Computed values

Compound, Symmetry, Case, Theory, Work function [eV], experimental value
1T-niobium(IV) telluride, -, (0001) facet, rev-vdW-DF2, 4.85, -
V5B12, R-3m, (10-17) facet, r²SCAN, 4.49, -
MnP-type iridium monosilicide, -, (0 0 1) facet, r²SCAN, 4.83, IrSi (Pnma): work function 5.08 eV (photoemission in UHV)
Sc2WAl3, Cmcm, (1 1 0) facet, r²SCAN, 3.80, -
Hf2TaW3, P-3m1, (20-21) facet, r²SCAN, 3.58, -
Ta2Nb3C4, C2/m, (2 0 1) facet, r²SCAN, 3.62, -
Ni3Pd2Au, P-1, (0 0 1) facet, r²SCAN, 5.35, -
PaRu2In, Fm-3m, (3 3 1) facet, r2SCAN+rVV10, 3.94, -